Simulation summary

r2SCAN+D3(BJ)-ATM gives rocksalt sodium fluoride a calculated smallest direct gap of 7.366 eV. Experimentally, NaF (Fm-3m) has a band gap of 11.6 eV (NaCl structure).
LDA (VWN) gives NbBiAg₂O₆ [R-3, #148] (remark: doubtful: the gap is so narrow that the bands may be crossed or inverted) a calculated smallest direct gap of 0.250 eV.
HSE06@PBE predicts that α-germanium(II) sulfide (-1.5% biaxial strain in the (100) plane, other dimensions held) has a calculated smallest direct gap of 1.507 eV. Experimentally, unstrained GeS (Pnma) has a smallest direct gap of 1.7 eV (single crystal, 20 K, photoreflectance).
HSE06@PBE gives PbHfCaSrO₆ [F-43m, #216] a calculated smallest direct gap of 4.343 eV.
HSE06@PBE predicts that TaYS₄ [C2/c, #15] has a calculated smallest direct gap of 1.683 eV.
HSE06@PBE predicts that a 2D form of NbOBrI has a calculated smallest direct gap of 1.967 eV.
LDA gives In2ScAlN4 [R3m] (-0.5% biaxial strain in the (0001) plane) a calculated smallest direct gap of 1.652 eV.
PBE gives a 2D form of MgSnO₂ a calculated smallest direct gap of 3.136 eV.
revPBE predicts that a sheet of Al2SeS has a calculated smallest direct gap of 2.711 eV.
GW (G0W0 from PBE) gives orthorhombic potassium niobium oxide (+3% shear strain between [001] and [010]) a calculated smallest direct gap of 4.303 eV.
optB88-vdW gives tripotassium arsenide [Fm-3m, #225] a calculated smallest direct gap of 0.725 eV.
HSE06 predicts that GaIn₃Sc₂N₆ [Cm, #8] has a calculated smallest direct gap of 2.577 eV.